Computed values

Q: What does DFT (r2SCAN) give for Sr2TiNbO6 (I4/m) (+2% uniaxial strain along [110])?
A: The average DOS within approximately ±0.2 eV of the Fermi level is 0.222 states/eV per atom, the E_strained − E_unstrained is 4.254 meV per atom and the uniaxial stress (+ tensile, − compressive) is 5.321 GPa.

Q: What does LDA (VWN) give for PtTe (R-3m) (+1.6% biaxial strain in the (0001) plane)?
A: The computed E_gap is 0.0 eV.
Measurements on unstrained PtTe (R-3m) find a band gap of 0 eV (a metal, no gap).

Q: What does r2SCAN+D3(BJ) give for tetragonal Cu3RhPt2 (P4/mmm)?
A: The formation enthalpy is 0.0 eV/atom.

Task: estimate the DFT (r2SCAN) result for tetragonal Al4P3As (P-4m2) (uniaxial strain ε = +1.6% along [100]).
Answer: lattice constant c 10.96 Å, crystallographic density D_x 2.698 g/cm³, average distance from each atom to its closest neighbor 2.387 Å, shortest center-to-vertex distance in the Al coordination polyhedron 2.377 Å, maximum distance from Al to its first-shell neighbors 2.445 Å and mean strain normal to the load axis -0.399 %

Task: estimate the DFT (r2SCAN) result for rhombohedral VTi7C4 (R3m).
Answer: atomic volume 13 Å³/atom

Task: estimate the PET-OMat-S (machine-learned potential) result for MnFe2Ga3 (Cmmm).
Answer: polycrystalline shear modulus in the Voigt-Reuss-Hill approximation 63.08 GPa, VRH Young's modulus 155.9 GPa, Poisson's ratio (Hill) 0.236, longitudinal sound velocity v_l (polycrystalline) 5.135 km s⁻¹, speed of sound (shear waves, polycrystal) 3.019 km s⁻¹ and Debye characteristic temperature from elastic data 403.7 K

Task: estimate the DSH result for rhombohedral AlSCl (R3m).
Answer: computed E_gap 6.0 eV

Q: What does DFT (LDA) give for Pt2CdCu (P4mm)?
A: The formation enthalpy is -0.1 eV/atom.